Crystal	Symmetry	Case	Theory	Remark	Result	experiment
CuAuGe2	Pmn21	-	PBEsol	-	formation energy from the elements 0.06 eV atom⁻¹	-
GeSi$_{3}$	P3m1	(0001)-plane biaxial strain: +2.4%	GFN1-xTB (tight binding)	-	electron band mass 0.31 m_e	-
AgGaSeTe	P4mm	-	LDA	-	volume 21.4 Å³ per atom	-
InGaSb$_{2}$	P3m1	-	PBE	-	volume 33.3 Å³ per atom	-
HfTaNbN3	Cm	-	MACE-MPA-0 (machine-learned potential)	-	G$_{VRH}$ 165.4 GPa; Young's modulus (Voigt–Reuss–Hill average) 423.4 GPa; polycrystalline Poisson's ratio ν (Hill average) 0.280; v$_{L}$ (polycrystal) 6.612 km/s; transverse acoustic velocity v$_{T}$ in polycrystalline form 3.655 km/s; Debye temperature from elastic constants 544.4 K	-
CaCu2Si2	I4/mmm	at 6 GPa	PBE	-	N(E) within ~0.2 eV of E$_{F}$ 0.291 states/eV per atom	-
V$_{2}$SeTe$_{3}$	P$\bar{3}$m1	-	PBE+D3(BJ)	-	mass per unit volume 6.858 g/cm3; avg. NN distance r$_{NN}$ 2.616 angstrom; unit-cell edge length a 3.480 angstrom; c-axis lattice parameter 26.02 angstrom; average distance from the V site to its 6 nearest neighbors 2.634 angstrom	-
Hf2ZrTiSe8	P-42m	-	MACE-MPA-0 (machine-learned potential)	-	stiffness matrix element C11 130.5 GPa; stiffness matrix element C12 58.20 GPa; stiffness matrix element C13 57.33 GPa; stiffness matrix element C33 135.6 GPa; stiffness matrix element C44 -45.86 GPa	-
HgMgSe2	P63mc	-	SevenNet-l3i5+D3(BJ) (machine-learned potential)	-	incompressibility 45 GPa	-
Na$_{2}$SeO	P$\bar{6}$m2	at 10 GPa	PBE	-	volume 15.7 Å³ per atom	-
NbMoSi$_{4}$	Cmme	-	PBE	-	volume 14.2 Å³ per atom	-
LiCaCuAl	F$\bar{4}$3m	-	SevenNet-l3i5 (machine-learned potential)	-	incompressibility 49 GPa	-
CrReO6	P4/mmm	at 10 GPa	PBE	-	density of states at the Fermi level 0.294 states/eV per atom	-
TiCo$_{2}$Ga	P4/mmm	-	PBEsol	-	theoretical bandgap energy 0.00 eV	-
cinnabar HgTe	-	+2% (0001) biaxial strain, out-of-plane dimension fixed	r2SCAN	-	lowest zone-centre optic mode frequency (negative when imaginary) 22.42 cm-1	-
ZnSe	-	(001)-plane biaxial strain: +1%	PBEsol	-	strain-induced change in total energy 0.972 meV per atom; mean biaxial stress (tension positive) 0.764 GPa	-
LiNbO2	P-3m1	-	PBEsol	-	formation energy from the elements -2.03 eV atom⁻¹	-
Ti$_{3}$W$_{9}$Al$_{4}$	C2	-	revTPSS	-	N(E) within ~0.4 eV of E$_{F}$ 0.717 states/eV per atom	-
Pd2Ni2GeSi3	Pm	-	r2SCAN	-	N(E) within ~0.2 eV of E$_{F}$ 0.317 states/eV per atom	-
Sr$_{2}$NbSnO$_{6}$	I4/m	-	MACE-MPA-0 (machine-learned potential)	without LO-TO splitting	top zone-centre optical mode 523 cm-1	-
FeCo2Ni4Au	Pmm2	on the lattice of FeCo2Ni4Cu	PBEsol	-	N(E) within ~0.2 eV of E$_{F}$ 0.950 states/eV per atom; spin polarization near E$_{F}$ -64.90 %; maximum spin magnetic moment on a single atom 2.563 Bohr magnetons	-
CoCu	Pm-3m	-	PET-OMat-S (machine-learned potential)	-	total-energy difference E − E_P$\bar{6}$m2 111.0 meV per atom	-
Yb2Ti2O7	Fd-3m	-	HSEsol	4f levels left out	theoretical lowest direct bandgap 4.172 eV	-
Pd	Fm-3m	-	PBEsol	-	N(E) within ~0.2 eV of E$_{F}$ 2.127 states/eV per atom; Fermi velocity averaged over the Fermi surface 2.997 10⁵ m/s; G$_{VRH}$ 53.14 GPa; Young's modulus (Voigt–Reuss–Hill average) 146.8 GPa; stiffness matrix element C11 246.3 GPa; stiffness matrix element C12 185.4 GPa	shear modulus 48.1 GPa (293 K), Young's modulus 117 GPa (99.5% purity), C11 227.1 GPa (single crystal, 300 K), C12 173 GPa (fcc)
MgSnAs$_{2}$	R3m	uniaxially strained by +1.5% along [0001]	LDA	doubtful	N(E) within ~0.2 eV of E$_{F}$ 0.109 states/eV per atom	-
InSbNAs	P3m1	-	LDA	-	incompressibility 76 GPa	-
Cr$_{3}$GeN	R$\bar{3}$m	-	PBE	-	volume 11.4 Å³ per atom	Cr3GeN (P-421m): volume 11.59 Å³/atom (diffraction)
antifluorite Li2Te	Fm-3m	-	HSE06@PBE	-	theoretical bandgap energy 3.12 eV	-
Ba$_{2}$CaZr$_{3}$O$_{9}$	Cmmm	lattice parameters set to Ba$_{2}$CaTi$_{3}$O$_{9}$ values	PBEsol	-	avg. NN distance r$_{NN}$ 2.102 angstrom; average distance from the Zr site to its 6 nearest neighbors 1.967 angstrom	-
KBiHf$_{2}$Se$_{6}$	P4/mmm	-	PBE	-	formation energy from the elements -0.81 eV atom⁻¹	-
CdCo$_{4}$O$_{5}$	I$\bar{4}$m2	-	PET-OMat-S (machine-learned potential)	-	G$_{VRH}$ 26.95 GPa; Young's modulus (Voigt–Reuss–Hill average) 75.07 GPa; stiffness matrix element C11 177.3 GPa; stiffness matrix element C12 76.72 GPa; stiffness matrix element C13 108.7 GPa; stiffness matrix element C33 119.4 GPa	-
hexagonal Ta$_{5}$Si$_{3}$	P6$_{3}$/mcm	(0001)-plane biaxial strain: -2%	PBE	-	lattice strain Δd/d$_{0}$ of the (0001) planes 1.283 %	-